First-principles data

m-ZrO2 (-1.5% biaxial strain in the (001) plane) was studied in PET-OMAD-S (machine-learned potential), where its cell volume per atom equals 11.5 Å³ per atom. Experiment gives unstrained ZrO2 (P21/c) a volume of 11.72 Å³/atom (diffraction). Within PW91, CoNiGe2Si2 in R-3m is found to have a cell volume per atom of 14.4 Å³ per atom. Within PET-OMat-S (machine-learned potential), TiNiAl2 in Pmn21 is found to have a cell volume per atom of 14.3 Å³ per atom. Within MACE-MPA-0 (machine-learned potential), Pb5S3Te2 in R-3m (+1.6% biaxial strain in the (0001) plane) is found to have a cell volume per atom of 30.8 Å³ per atom. Within GGA-PBEsol, La2FeScO6 in P4/mmm (at 5 GPa) is found to have a cell volume per atom of 11.7 Å³ per atom. Within GGA-PBEsol, Ni2MnGa in I4/mmm (-1.5% uniaxial strain along [100]) is found to have a cell volume per atom of 11.6 Å³ per atom. Within GGA-PBE, HfTi3O8 in Cm is found to have a cell volume per atom of 12.8 Å³ per atom. Within Stillinger-Weber (force field), 15R-ZnS in R3m (at 6 GPa) is found to have a cell volume per atom of 18.8 Å³ per atom. When ZnS (15-layer polytype, R3m) at ambient pressure is measured, the volume is 19.85 Å³/atom (diffraction). Within DFT-LDA, GeSi6 in R3m is found to have a cell volume per atom of 20.2 Å³ per atom. Within DFT-LDA, LiAuSb in P4/nmm is found to have a cell volume per atom of 21.0 Å³ per atom. SrCaSTe in R3m (-1% uniaxial strain along [0001]) was studied in GGA-PBE, where its cell volume per atom equals 30.0 Å³ per atom. Sn3CGe2 in Cm was studied in GGA-PBEsol, where its cell volume per atom equals 23.8 Å³ per atom.